First-principles data

We ran PBEsol+SOC on orthorhombic NiAg3O6 (Cmmm, #65) (at the lattice parameters of NiCu3O6) and found that its calculated band gap is 0.00 eV.
We ran PBEsol on orthorhombic SrAu2GeO4 (I222, #23) (ε = -3% along [010], all other strain components zero) and found that its calculated band gap is 0.00 eV.
We ran HSE06+D3 on triclinic C18H14O2S2 (P-1, #2) and found that its calculated band gap is 1.57 eV.
We ran HSE06 on MnCr2SiSe6 (R3) (+1% biaxial strain in the (0001) plane) and found that its calculated band gap is 0.80 eV.
When cubic FeAl (Pm-3m, #221) (strained +4.5% in shear between [001] and [110]) is calculated with PBEsol+DMFT, the calculated band gap is 0.00 eV. Experimentally, unstrained FeAl (Pm-3m) has a band gap of 0 eV (metallic, no gap).
We ran HSE06 on monoclinic Sn4H8N2S2 (C2/c, #15) and found that its calculated band gap is 2.54 eV.
When trigonal Ni2PdIn2 (P3m1, #156) (at the lattice parameters of Ni2CuIn2) is calculated with HSE06, the calculated band gap is 0.00 eV.
We ran DD-r²SCANH on trigonal CsPdO6Br (P312, #149) (+0.75% (11-20) biaxial strain) and found that its calculated band gap is 3.86 eV.
We ran DD-r²SCANH on tetragonal BaCa2GaO4F (I4/mcm, #140) and found that its calculated band gap is 7.24 eV.
We ran HSE12s on Ir2Pb5 (C2/c) and found that its calculated band gap is 0.00 eV.
When triclinic Nb2O5 (P-1, #2) (under an applied pressure of 4 GPa) is calculated with GW (G0W0@HSE06), the calculated band gap is 4.52 eV. Measurements on Nb2O5 (orthorhombic, Pbam) at ambient pressure find a band gap of 3.5 eV.
We ran SCAN on rhombohedral InAlO3 (R3c, #161) and found that its calculated band gap is 3.08 eV.
When tetragonal TiMoCo3Pt3 (P-4m2, #115) (at the lattice parameters of TiMoCo3Al3) is calculated with TM, the calculated band gap is 0.00 eV.
When rhombohedral LiLuS2 (R-3m, #166) (-4.5% (0001) biaxial strain) is calculated with DD-r²SCANH, the calculated band gap is 2.97 eV.
We ran HSE06 on monoclinic ordered CuInTe1.5S0.5 (C2, #5) (ε = +2.4% along [001], all other strain components zero) and found that its calculated band gap is 0.97 eV.
When orthorhombic Bi2GeO5 (Cmc21, #36) (-3% (001) biaxial strain) is calculated with PBEsol, the calculated band gap is 2.07 eV. As measured, Bi2GeO5 (orthorhombic, Cmc21) has an optical gap of 3.35 eV (powder, nanostructure, from absorption edge near 370 nm, nanosheet microflowers, UV-vis diffuse reflectance).
We ran r²SCAN on cubic MgBe3Se4 (P-43m, #215) and found that its calculated band gap is 3.25 eV.
When monoclinic C6H15N3O7 (P21, #4) (under an applied pressure of 0.5 GPa) is calculated with BEEF-vdW, the calculated band gap is 3.64 eV.
When cubic MnCu2Ga (F-43m, #216) is calculated with PBEsol, the calculated band gap is 0.00 eV.
When InGa2Sb3N6 (Amm2) is calculated with HSE06, the calculated band gap is 0.00 eV.
When A15 Nb3Pt (Pm-3n) (-3% biaxial strain in the (110) plane) is calculated with HSE06, the calculated band gap is 0.00 eV. Experimentally, unstrained Nb3Pt (A15, Pm-3n) has a band gap of 0 eV (a metal, no gap).
We ran HSE06 on Zn3PbHg2S6 (P1) and found that its calculated band gap is 1.68 eV.
We ran r²SCAN+D3(BJ) on monoclinic NiTeBr (C2/m, #12) and found that its calculated band gap is 0.00 eV.
We ran LDA on tetragonal ordered MgZr0.5Ti0.5Ni2Bi2 (I-4, #82) and found that its calculated band gap is 0.21 eV.